Simulation summary

HSE06 hybrid DFT predicts that CdSbO2F (No. 11) has a calculated least direct gap of 3.34 eV and a calculated band gap with spin-orbit coupling of 3.25 eV.
HSE06 hybrid DFT predicts that Ta2Si2O7 (No. 36) has a calculated least direct gap of 2.01 eV, a calculated band gap with spin-orbit coupling of 1.68 eV, a density of 6.27 g/cm³ and an energy above competing phases of 601 meV/atom.
HSE06 hybrid DFT gives ordered Hf0.125Ti0.875V2O7 (No. 148) a calculated least direct gap of 3.55 eV and a calculated band gap with spin-orbit coupling of 3.55 eV.
HSE06 hybrid DFT gives BaLa2ZnO5 (No. 140) a calculated least direct gap of 4.91 eV.
r²SCAN+rVV10 gives Sb2AsS2 (No. 12) a calculated least direct gap of 0.57 eV.
HSEsol gives Sr2ZnP2 (No. 36) a calculated least direct gap of 1.55 eV, a calculated band gap with spin-orbit coupling of 1.46 eV, a density of 4.09 g/cm³ and an energy above competing phases of -56 meV/atom.
HSE06 hybrid DFT gives ZnTiNb2O8 (No. 15) a calculated least direct gap of 4.58 eV and a calculated band gap with spin-orbit coupling of 4.50 eV.
HSE06 hybrid DFT gives In2VO5 (Pnma) a calculated least direct gap of 2.52 eV, a density of 6.44 g/cm³ and an energy above competing phases of 8 meV/atom. As measured, In2VO5 (Pnma) has a density of 6.52 g/cm³ (single crystal, measured density).
HSE06 hybrid DFT gives ordered MgSiAs0.5P1.5 (No. 5) a calculated least direct gap of 1.92 eV and a calculated band gap with spin-orbit coupling of 1.91 eV.
HSE06 hybrid DFT gives copper aluminum ditelluride (No. 122) a calculated least direct gap of 2.21 eV and a calculated band gap with spin-orbit coupling of 1.99 eV. As measured, it has a band gap of 2.06 eV and a band gap of 2.06 eV.
HSE06 hybrid DFT gives Ba3Ga3SbSi2O14 (No. 150) a calculated least direct gap of 5.50 eV, a density of 5.21 g/cm³ and an energy above competing phases of -28 meV/atom.
r2SCAN meta-GGA gives Ba2CoF6 (No. 64) a calculated least direct gap of 1.81 eV.
HSE06 hybrid DFT predicts that Ag2HgSe2 (No. 12) has a calculated least direct gap of 1.83 eV and a calculated band gap with spin-orbit coupling of 1.19 eV.
HSE06+D3 predicts that LiAlTeSe (No. 9) has a calculated least direct gap of 3.17 eV, a calculated band gap with spin-orbit coupling of 3.02 eV, a density of 4.03 g/cm³ and an energy above competing phases of 8 meV/atom.
HSE06 hybrid DFT predicts that Cu4SnP10 (R3m) has a calculated least direct gap of 1.50 eV and a calculated band gap with spin-orbit coupling of 1.04 eV.
r²SCAN+rVV10 predicts that RbErS2 (No. 166) (remark: 4f levels left out) has a calculated least direct gap of 3.37 eV.
HSE06 hybrid DFT predicts that orthorhombic magnesium germanium nitride (No. 33) has a calculated least direct gap of 4.11 eV. Experiment gives MgGeN2 (Pna21) a band gap of 4.28 eV (film, optical transmittance).
HSE06 hybrid DFT predicts that TiV2O6 (No. 8) has a calculated least direct gap of 2.68 eV, a density of 4.18 g/cm³ and an energy above competing phases of 91 meV/atom.
HSEsol predicts that Hg3In2Se6 (R3) has a calculated least direct gap of 0.89 eV, a density of 6.89 g/cm³ and an energy above competing phases of 15 meV/atom.
HSE06 hybrid DFT predicts that Ag2MgSiS4 (No. 121) has a calculated least direct gap of 2.76 eV.
HSE06 hybrid DFT predicts that GaGe2Sb (No. 122) has a calculated least direct gap of 0.41 eV.
r²SCANh gives Zn2Ta2O7 (C2) (no spin) a calculated least direct gap of 5.03 eV and a density of 7.17 g/cm³.
r2SCAN meta-GGA predicts that Si2BP (No. 122) has a calculated least direct gap of 0.56 eV.
HSE06 hybrid DFT predicts that barium titanate (No. 38) has a calculated least direct gap of 4.01 eV. In experiments on BaTiO3 (P4mm), the smallest direct gap is 3.05 eV (298 K, optical absorption).
r²SCAN+rVV10 gives Ba3AlSb3 (No. 64) a calculated least direct gap of 0.72 eV.
HSE06 hybrid DFT predicts that MgCd3O4 (Pm-3m) has a calculated least direct gap of 2.89 eV, a calculated band gap with spin-orbit coupling of 1.30 eV, a density of 7.16 g/cm³ and an energy above competing phases of 95 meV/atom.
HSE06 hybrid DFT gives Ag2CdSiTe4 (I-42m) a calculated least direct gap of 1.07 eV.
HSE06 hybrid DFT gives MnGe2O6 (No. 136) a calculated least direct gap of 3.27 eV, a density of 5.92 g/cm³ and an energy above competing phases of 2 meV/atom.
HSE06 hybrid DFT gives Pb4Sb2Te7 (No. 166) a calculated least direct gap of 0.73 eV.
HSE06 hybrid DFT gives N-phase sodium niobate a calculated least direct gap of 4.30 eV and a calculated band gap with spin-orbit coupling of 4.27 eV. In experiments on NaNbO3 (Pbcm), the smallest direct gap is 4.45 eV (295 K, spectroscopic ellipsometry) and the band gap is 3.4 eV (photoconductivity).
HSE06 hybrid DFT predicts that CaAs2O6 (No. 162) has a calculated least direct gap of 5.97 eV.
HSE06 hybrid DFT gives KPt2S3 (No. 164) a calculated least direct gap of 2.27 eV and a calculated band gap with spin-orbit coupling of 2.13 eV.